1. Pb₃Zr₂SnO₉ (P4mm): PBEsol directionally averaged hole effective mass (harmonic mean) 0.778 m_0
2. rock-salt TiN (Fm-3m), -1% uniaxial strain along [001]: PBE lowest optical phonon frequency at Γ (imaginary shown as negative) 502.2 1/cm
3. ordered In₀.₅Al₀.₅N (R3m), fixed InGaN₂ cell: MS2 calculated band gap 0.8 eV; vs measured: In0.5Al0.5N (alloy, wurtzite, P63mc): optical gap = 2.56 eV (film, sputtered on sapphire, degenerate n-type 10^20-10^21 cm-3, Burstein-Moss shifted)
4. K₂NaCl₃ (P-3m1), (0001)-plane biaxial strain: -0.75%: PBEsol low-frequency dielectric constant 6
5. AlP (F-43m), on the lattice of AlAs: HSE06@PBE calculated band gap 2.5 eV; vs measured: unstrained AlP (F-43m): band gap = 2.45 eV (300 K, indirect absorption edge)
6. stannite-type Cu₂ZnGeTe₄: PET-OMat-S (machine-learned potential) formation energy -0.2 eV atom⁻¹
7. HgCdSeTe (Pmm2), on the lattice of HgZnSeTe: PBE average distance from each atom to its closest neighbor 2.651 Å, average distance from the Cd site to its 4 nearest neighbors 2.674 Å
8. PbSnI₆ (R3): GW (G₀W₀@PBE) calculated smallest direct gap 1.757 eV
9. Ta₂VNbO₁₀ (Amm2), at 20 gigapascals: PBE (remark: doubtful) directionally averaged hole effective mass (harmonic mean) 1.135 m_0
10. PdCo₂ (Immm): PBEsol average volume per atom 12 A^3/atom
11. NaCl-type BaS: PET-OMat-S+D3(BJ) (machine-learned potential) G_Hill 25.09 GPa, Young's modulus (Voigt–Reuss–Hill average) 63.10 GPa, C11 100.8 GPa, C12 14.58 GPa, C44 17.19 GPa, Poisson's ratio (Voigt–Reuss–Hill average) 0.257
12. ordered HfPtS₀.₅Se₃.₅ (P3m1), (0001)-plane biaxial strain: +0.75%: PBE+D3(BJ) a-axis lattice constant 3.732 Å, unit cell dimension c 22.25 Å, density ρ 8.240 g/cm^3, average distance from each atom to its closest neighbor 2.575 Å, minimum distance from Se to its nearest neighbors 2.515 Å, maximum distance from Se to its first-shell neighbors 2.686 Å
13. cubic WO₃, (110)-plane biaxial strain: +1.5%: rVV10 strain energy per atom 7.279 meV per atom, average in-plane normal stress (+ tensile, − compressive) 5.984 GPa
14. CuAl (P4/mmm): PET-MAD-S 1.6 (machine-learned potential) (remark: doubtful: it relaxed to a cell whose proportions differ from the given one's by over 8%; without LO-TO splitting) top zone-centre optical mode 258 1/cm
15. Cu₃SbTe₄ (R3m), at 1.5 gigapascals: PBE+D3(BJ) average volume per atom 27 A^3/atom
16. Zn₃S₂Se (C222), uniaxial [010] strain of -1.2%: HSE06@PBE calculated band gap 2.0 eV
17. MoVS₄, nanosheet, +1% in-plane uniaxial strain perpendicular to the shortest lattice vector: optB86b-vdW E_vac − EF 6.1 eV
18. In₂AlAs₃ (Imm2): r2SCAN calculated smallest direct gap 0.810 eV
19. pyrargyrite Ag3SbS3 (R3c), -0.8% biaxial strain in the (0001) plane: PBEsol directionally averaged hole effective mass (harmonic mean) 0.422 m_0, strain energy per atom 0.210 meV per atom, average in-plane normal stress (+ tensile, − compressive) -0.188 GPa
20. WNb₂VO₈ (Pmmm): PBEsol DOS within ~0.4 eV of EF 0.504 states/eV per atom, spin polarization P close to the Fermi level 33.10 %, largest local magnetic moment (spin contribution) 1.334 μ_B
21. ZrMoN₂ (Pnnm): SevenNet-l3i5 (machine-learned potential) average volume per atom 11 A^3/atom
22. AgAu₃O₂ (R-3m), (0001)-plane biaxial strain: -0.75%: PBEsol (remark: without LO-TO splitting) top zone-centre optical mode 559 1/cm
23. Zr₄In₂BO (P-3m1): PBEsol a-axis lattice constant 3.392 Å, unit cell dimension c 14.58 Å, density ρ 7.104 g/cm^3, average distance from each atom to its closest neighbor 2.501 Å, minimum distance from In to its nearest neighbors 3.087 Å, maximum distance from In to its first-shell neighbors 3.392 Å
24. Y₂PN (P4/mmm): PBE density ρ 4.867 g/cm^3, average distance from each atom to its closest neighbor 2.663 Å, a-axis lattice constant 3.766 Å, unit cell dimension c 5.359 Å, average distance from the Y site to its 6 nearest neighbors 2.669 Å
25. Zr2S2SeTe, sheet, on the lattice of Mo2S2SeTe: r2SCAN (remark: doubtful) E_vac − EF 4.8 eV
26. Li₂Mg₃As₂Se (P4/mmm): PET-OMAD-S (machine-learned potential) (remark: without LO-TO splitting) top zone-centre optical mode 398 1/cm
27. wurtzite AlAs (P6₃mc): PBE Debye temperature derived from elastic moduli 378.3 K; vs measured: AlAs (cubic, F-43m): Debye temperature = 417 K (300 K)
28. ordered WSe₀.₇₅Te₁.₂₅ (Pm), (001)-plane biaxial strain: +0.5%: LDA DOS within ~0.4 eV of EF 0.272 states/eV per atom
29. AgSbBr₄ (R-3m): PBE+D3(BJ) formation energy -0.5 eV atom⁻¹
30. ordered Hf₀.₇₅Ti₀.₂₅N (Pm-3m), uniaxial [111] strain of +2.4%: PBEsol calculated band gap 0.0 eV
31. AlN, (0001) in-plane biaxial strain of +1%, no out-of-plane cell relaxation: r2SCAN+D3(BJ) calculated smallest direct gap 4.772 eV; vs measured: unstrained AlN (2H, P63mc): band gap = 6.2 eV (300 K)
32. Cu: r2SCAN C44 91.54 GPa, Poisson's ratio (Voigt–Reuss–Hill average) 0.342, longitudinal wave speed cL in a polycrystal 5.098 km s⁻¹, transverse sound velocity vt of the polycrystalline aggregate 2.498 km s⁻¹, Debye temperature derived from elastic moduli 370.7 K; vs measured: C44 = 75 GPa (cubic, single crystal, 298 K), Poisson's ratio = 0.34 (fcc, 298 K), longitudinal speed of sound = 5.01 km/s (298 K), transverse speed of sound = 2.27 km/s (approximate), Debye temperature = 315 K (fcc)